Formula; Space group; System; Method; Remark; Result; experiment
In2GaAlP4; R3m; ε_biax = +0.8% in the (0001) plane; DFT-r2SCAN; -; "directionally averaged hole effective mass (harmonic mean) 0.245 mₑ; E_strained − E_unstrained 1.389 meV/atom; ⟨σ_∥⟩ (tension positive) 1.272 GPa"; -
Ag5Al4; Immm; -; DFT-PBEsol; -; volume 16.1 Å³ per atom; -
NpZn3; Pm-3m; -; optPBE-vdW; not the ground state; total magnetic moment per atom 0.00 μB per atom; -
CsCl-type NiTi; -; pressurized to 8 GPa; vdW-DF-cx; -; "D(E) averaged from about 0.2 eV below to about 0.2 eV above E_F 1.340 states/eV per atom; average electron speed at the Fermi level 3.542 10⁵ m/s"; -
Cd2MoWO8; I-4; -; DFT-PBEsol; -; volume 12.4 Å³ per atom; -
Sc3Ga2Al2N7; R3m; -; r²SCAN+SOC; doubtful: it includes the strain energy of another functional's geometry; enthalpy of formation -1.34 eV/atom; -
LiVPb2O6; R3; -; DFT-r2SCAN; -; volume 12.6 Å³ per atom; -
magnesium metagermanate ilmenite; -; -; MACE-MPA-0+D3(BJ) (machine-learned potential); -; enthalpy of formation -2.39 eV/atom; MgGeO3 (phase not stated): formation enthalpy -1208.3 kJ/mol (298 K)
carbon disulphide; P42/mnm; pressurized to 4.5 GPa; PET-MAD-S 1.6+D3(BJ) (machine-learned potential); without LO-TO splitting; highest phonon wavenumber at q = 0 (without LO–TO splitting) 1538 cm-1; CS2 (Cmce) at ambient pressure: highest zone-centre phonon 1530 cm⁻¹ (ATR infrared)
Co7Ge; Fm-3m; -; DFT-r2SCAN; -; "D(E) averaged from about 0.2 eV below to about 0.2 eV above E_F 0.681 states/eV per atom; spin polarization near the Fermi level -47.42 %; largest local magnetic moment (spin contribution) 1.861 μ_B"; -
YbSrTi2O6; I-42m; pressurized to 4 GPa; MACE-MPA-0 (machine-learned potential); -; volume 11.4 Å³ per atom; -
Mg2Al2CdS6; C2/m; -; BEEF-vdW; -; enthalpy of formation -1.12 eV/atom; -
C4H5NO4S; P-1; +2% biaxial strain in the (100) plane; PBEsol+D3(BJ); -; calculated minimum direct band gap 3.626 eV; -
Sb2STe2; P2/m; -2% [010] uniaxial strain; r²SCAN+rVV10; -; "median energy of optical excitations 1.854 eV; E_strained − E_unstrained 2.464 meV/atom; applied uniaxial stress (σ > 0 for tension) -1.304 GPa"; -
As2Te5; C2/m; ε_biax = +1% in the (100) plane; HSE06+D3(BJ); -; D(E) averaged from about 0.2 eV below to about 0.2 eV above E_F 0.051 states/eV per atom; -
Sr2Pd4As3; I-4m2; pressurized to 2 GPa; mBEEF; -; D(E) averaged from about 0.2 eV below to about 0.2 eV above E_F 0.357 states/eV per atom; -
Ag2CrS2F; P-3m1; spins parallel; DFT-HSE06; -; calculated electronic band gap 1.49 eV; -
NiCdF6; R-3; -2% [0001] uniaxial strain; DFT-HSE06; -; volume 13.0 Å³ per atom; -
Nb3Co2Cu; P4/mmm; -; DFT-PBEsol; -; bulk modulus B_0 205 GPa; -
Hf5Mn4Ru; P4/mmm; -; N12; -; volume 15.5 Å³ per atom; -
In2Al4As5P; P3m1; on the lattice of Ga2Al4As5P; GW (G0W0 from HSE06); -; calculated minimum direct band gap 2.296 eV; -
SrLaCuS3; Cmcm; +0.8% [010] uniaxial strain; DFT-PBEsol; -; volume 23.0 Å³ per atom; -
Cs2NaNF6; Fm-3m; pressurized to 9 GPa; r²SCAN+D4+SOC; -; average electron effective mass 1.53 mₑ; -
Pb2Zn2S3Te; Amm2; -; rMGGAC; -; calculated electronic band gap 0.72 eV; -
silver aluminium telluride; Amm2; -; r²SCAN+D4; doubtful: it includes the strain energy of another functional's geometry; enthalpy of formation -0.30 eV/atom; -
Lu2Pd5B4; Fmmm; -; SOGGA11; -; enthalpy of formation -0.40 eV/atom; -
ordered Ge6.5Si0.5C; Cm; -2% [001] uniaxial strain; DFT-r2SCAN; -; "cell parameter a 25.74 Å; b 3.833 Å; c lattice constant 6.462 Å; crystallographic density D_x 5.354 g/cm3; average nearest-neighbor distance ⟨d_NN⟩ 2.228 Å; min. Si–1NN distance 2.323 Å"; -
SnGe3Si6; R3m; -; rSCAN; -; calculated minimum direct band gap 0.426 eV; -
Na4AuH3; Fmmm; -; DFT (LDA); doubtful: it includes the strain energy of another functional's geometry; enthalpy of formation -0.16 eV/atom; -
RuAlO3; R-3; -; DFT-PBEsol; -; volume 9.5 Å³ per atom; -
wurtsalt ZnZrN2; P3m1; -; DFT-r2SCAN; -; elastic Debye temperature θ_D 544.4 K; -
In2Ga5N7; R3m; -; DFT-PBEsol; -; volume 12.5 Å³ per atom; -